Computed values

MoTiC (space group P3m1) / r²SCAN (remark: doubtful: the cell is unstable against strain in DFT) / K0 232 GPa
RuNb₂C (space group P6₃/mmc) / MACE-MPA-0 (machine-learned potential) / K0 222 GPa
zinc-blende AlAs (space group F4̄3m), -1.5% axial strain in the [110] direction / PBEsol / K0 75 GPa [experiment: unstrained AlAs (zincblende, F-43m): bulk modulus = 77 GPa]
spinel Al₂MgSe₄ / PET-MAD-S 1.6 (machine-learned potential) / K0 70 GPa
ordered Si₀.₅Ge₀.₅ (space group P6̄m2), (101̄0)-plane biaxial strain: -1.2% / PBEsol / K0 88 GPa
AlMo₂Nb (space group P4/mmm) / PBEsol / K0 204 GPa
NbAs (space group P6₃/mmc) / PET-MAD-S 1.6 (machine-learned potential) / K0 143 GPa [experiment: NbAs (tetragonal, I41md): bulk modulus = 179.6 GPa (powder, 300 K, high-pressure XRD)]
PtSb (space group P63/mmc), on the lattice of NiSb / r²SCAN / K0 347 GPa
2H-SiC, (101̄0)-plane biaxial strain: +3% / PBEsol / K0 181 GPa [experiment: unstrained SiC (phase not stated): bulk modulus = 224 GPa]
rock-salt KCl (space group Fm-3m) / PBEsol / K0 19 GPa [experiment: bulk modulus = 17.4 GPa (rocksalt, 293 K)]
TiHfC2 (space group P4/mmm) / PET-OMAD-S (machine-learned potential) / K0 248 GPa
L12 Cu₃Al (space group Pm3̄m) / PBEsol / K0 150 GPa
Pb2MoWO8 (space group I-4) / PBEsol / K0 75 GPa
MgZn2Se3 (space group I-4m2) / PBEsol / K0 59 GPa
CdSrSi (space group P6̄m2) / PET-MAD-S 1.6 (machine-learned potential) / K0 45 GPa
rock-salt LiCl, under 7.5 GPa pressure / PBEsol / K0 66 GPa [experiment: LiCl (rock salt, Fm-3m) at ambient pressure: bulk modulus = 29.53 GPa (295 K, isothermal, ultrasonic pulse)]
epsilon-TiH₂, under 12 GPa pressure / PET-OMAD-S (machine-learned potential) / K0 181 GPa [experiment: TiH2 (I4/mmm): bulk modulus = 142 GPa (powder, synchrotron X-ray diffraction to 90 GPa)]
L12 Al₃Sc / PBEsol / K0 92 GPa [experiment: bulk modulus = 91.5 GPa (L12 ordered cubic, 298 K)]
ordered Cs₀.₂₅Na₀.₇₅I (space group Pm3̄m) / PET-OMAD-S (machine-learned potential) / K0 13 GPa
fcc Ir (space group Fm3̄m) / LDA / K0 407 GPa [experiment: bulk modulus = 355 GPa]
GeCoSi (space group F-43m) / PET-OMat-S (machine-learned potential) / K0 147 GPa
cubic BaF₂, under 4 GPa pressure / PBEsol / K0 81 GPa [experiment: BaF2 (Fm-3m) at ambient pressure: bulk modulus = 57 GPa]
TaZrSi₂ (space group R3̄m) / r²SCAN / K0 139 GPa
NbHfN (space group P4/nmm) / PBEsol / K0 224 GPa